Computed values

ordered Ga0.4Al0.6As0.2Sb0.8 in Cm, (0 1 0) surface plane, film thickness 4.3 Å by sX-LDA -> theoretical lowest direct band-gap energy E_dir 1.796 eV
S4ScTa in P2/m, nanosheet, 3 monolayers by sX-LDA -> theoretical lowest direct band-gap energy E_dir 0.335 eV
Al3As5BGa in R3m by HSEsol -> theoretical lowest direct band-gap energy E_dir 0.860 eV, harmonic mean of the directional hole effective masses 0.209 mₑ
CdPbSnTe3 in Imm2, (0 1 0) surface plane, film thickness 9.4 Å by r2SCAN -> theoretical lowest direct band-gap energy E_dir 0.318 eV
Na4Se4Sn in P-421c, (0 0 1) surface plane, film thickness 3.6 Å by HSE06 -> theoretical lowest direct band-gap energy E_dir 2.809 eV
CdFrI3 in C2/m by r2SCAN+rVV10 -> theoretical lowest direct band-gap energy E_dir 3.078 eV
Pb4S2Se3Sn in Cm by HSE06 -> theoretical lowest direct band-gap energy E_dir 0.557 eV
FO3SeY in P21/m, (0 1 0) surface plane, film thickness 7.0 Å by r2SCAN -> theoretical lowest direct band-gap energy E_dir 4.787 eV
ordered Mg0.5Zn0.5Te in Pna21 by r2SCAN+D3(BJ)+SOC -> theoretical lowest direct band-gap energy E_dir 2.186 eV
AgAlHg2S4 in I-42m, (1 0 0) surface plane, film thickness 11.5 Å by HISS -> theoretical lowest direct band-gap energy E_dir 2.763 eV
ordered W0.5Mo0.5S2 in Cm, nanosheet, 2 monolayers by MVS -> theoretical lowest direct band-gap energy E_dir 1.821 eV [observed: bulk W0.5Mo0.5S2 (alloy, P63/mmc): smallest direct gap = 1.85 eV (photoluminescence)]
Si5Sn2 in C2/m, (1 0 0) surface plane, 16.4 Å thick hydrogen-passivated film by HISS -> theoretical lowest direct band-gap energy E_dir 1.188 eV
Rb2ZrCl2I4 in C2/m by LDA -> theoretical lowest direct band-gap energy E_dir 1.901 eV
Sr2CN2F2 in P-3m1 by GW (G0W0 from r2SCAN) -> theoretical lowest direct band-gap energy E_dir 5.814 eV
MoS6W2 in Cm, nanosheet, 2 monolayers by HSE06@PBE -> theoretical lowest direct band-gap energy E_dir 1.785 eV
GaGeSe in R-3m, nanosheet, 2 monolayers by PBEsol+D3(BJ) -> theoretical lowest direct band-gap energy E_dir 0.381 eV
BaIrO5 in P-1, (001) surface, 13.2 Å film by HSE12s (remark: doubtful) -> theoretical lowest direct band-gap energy E_dir 0.411 eV
O5S2Ti2Y2 in I4/mmm, (1 0 1) surface plane, film thickness 11.1 Å by r2SCAN -> theoretical lowest direct band-gap energy E_dir 1.276 eV [observed: bulk O5S2Ti2Y2 (Ruddlesden-Popper type layered perovskite, tetragonal, I4/mmm): band gap = 1.9 eV (powder, UV-vis diffuse reflectance spectroscopy)]
MgZn4S3Te2 in R3m, (11-20) surface, 8.0 Å film by OFR2 -> theoretical lowest direct band-gap energy E_dir 2.207 eV
Rb2Cu2HfTe4 in C2/m, (010) surface, 8.3 Å film by PBEsol -> theoretical lowest direct band-gap energy E_dir 1.039 eV
F6Li2Pb in P-31m by HSE06 -> theoretical lowest direct band-gap energy E_dir 5.341 eV
Ag2GeO3 in Cmc21, (1 0 0) surface plane, film thickness 14.5 Å by PBEsol -> theoretical lowest direct band-gap energy E_dir 0.259 eV
CsNaPo in P4/nmm, (1 0 0) surface plane, film thickness 13.4 Å by HSE06 -> theoretical lowest direct band-gap energy E_dir 2.019 eV
I3InSn in C2/m, (1 1 0) surface plane, film thickness 8.6 Å by r2SCAN-L -> theoretical lowest direct band-gap energy E_dir 2.359 eV
S2Si, film, in (010) orientation,, thickness t ≈ 12 Å by LDA -> theoretical lowest direct band-gap energy E_dir 2.542 eV
K2Ag2GeSe4 in Fddd, (010) surface, 13.7 Å film by r2SCAN -> theoretical lowest direct band-gap energy E_dir 1.680 eV
ordered AlAs0.6Sb0.4 in Imm2, (0 1 0) surface plane, film thickness 10.4 Å by PBEsol -> theoretical lowest direct band-gap energy E_dir 0.958 eV
Ag2AlBO4 in I-4, (1 0 0) surface plane, film thickness 7.2 Å by HSE06 -> theoretical lowest direct band-gap energy E_dir 2.741 eV
In2Se4Zn in P3m1 by mTASK -> theoretical lowest direct band-gap energy E_dir 0.732 eV [observed: In2Se4Zn (phase not stated): smallest direct gap = 2.0 eV]
Br2Cs in I4/mmm, (1 1 0) surface plane, film thickness 13.8 Å by MS2 -> theoretical lowest direct band-gap energy E_dir 2.659 eV
SSeSn in P63mc, nanosheet, 3 monolayers by PBE0@PBE -> theoretical lowest direct band-gap energy E_dir 2.287 eV
GeSbTe3 in R-3, sheet, 2 layers by HISS -> theoretical lowest direct band-gap energy E_dir 1.349 eV